First-principles data

DFT (LDA) gives SnMnTl2Te4 in I-42m a net magnetic moment of 0.00 μB/atom.
WC gives AlCoMn2 in F-43m (remark: doubtful: the run may have ended in a false, metastable or unconverged electronic or spin state) a net magnetic moment of 1.86 μB/atom. Experiment gives AlCoMn2 (F-43m) a saturation moment per atom of 0.5 μB (polycrystal, 5 K, SQUID magnetometry).